DFT results

With PBEsol, we obtain for Al₂AsSb [P4̄m2, tetragonal] (on the lattice of Ga2AsSb) a lowest optical phonon at the zone centre (negative if imaginary) of 70.39 cm⁻¹.
With PBEsol, we obtain for In₃AlN₄ [C2/m, monoclinic] a volume of 11.6 Å³/atom.
Calculations on CsNaPb2I6 [P4/mmm] with PBEsol yield a volume of 48.5 Å³/atom.
With LDA, we obtain for TeSe [P3₂21, trigonal] (+0.8% biaxial strain in the (0001) plane) a volume of 27.7 Å³/atom.
Calculations on B1 LaAs (+1.5% uniaxial strain along [110]) with PBE+D3(BJ) yield a lowest optical phonon at the zone centre (negative if imaginary) of 123.5 cm⁻¹.
With PBEsol, we obtain for CoPdGe₂ [P2₁, monoclinic] (-3% biaxial strain in the (001) plane) a lattice constant a of 4.617 Å, a lattice constant b of 4.584 Å, a lattice constant c of 5.226 Å, a density of 9.328 g/cm³, a mean distance to the nearest neighbour of 2.386 Å and a shortest distance from Pd to its first shell of neighbours of 2.459 Å.
With PBE, we obtain for NaLaS2 [I41/amd] (remark: doubtful: it includes the strain energy of another functional's geometry) an energy of formation of -1.92 eV/atom.
Calculations on InBSb₂ [P4̄m2, tetragonal] (-1% biaxial strain in the (001) plane) with PBEsol yield a density of states within about 0.2 eV of the Fermi level of 0.158 states/eV per atom.
Calculations on CuGaO2 [P3m1] with PBE (remark: without LO-TO splitting) yield a top optical phonon of 546 cm-1. In the lab, CuGaO2 (rhombohedral delafossite, R-3m) shows a highest zone-centre phonon of 729 cm⁻¹ (Raman spectroscopy).
With PBE+D4, we obtain for AlGaP2 [P3m1] (+2% biaxial strain in the (0001) plane, other dimensions held) a hole mass (harmonic mean over directions) of 0.368 m_e.
Calculations on Ni₃Ag₃Sn₂ [Pmm2, orthorhombic] with rSCAN (remark: doubtful: it includes the strain energy of another functional's geometry) yield an energy of formation of 0.12 eV/atom.
Calculations on GeSnHf₂O₆ [P4/mmm, tetragonal] (at 2 GPa) with PBEsol yield a calculated smallest direct gap of 1.581 eV.
Calculations on HfTiSi₄ [C2/m, monoclinic] with WC yield a calculated band gap of 0.00 eV.
Calculations on alpha-Si₃N₄ (+2.4% uniaxial strain along [11-20]) with PBE0@PBE yield a calculated smallest direct gap of 6.598 eV. Experiment gives unstrained Si3N4 (P31c) an optical gap of 5.6 eV (powder, diffuse reflectance edge).
Calculations on Zr₃GeO₈ [Cmmm, orthorhombic] with PBE yield a static permittivity of 49.9.
With PBE+D3(BJ), we obtain for VSnS₄ [P3̄m1, trigonal] a net moment of 0.17 μB/atom.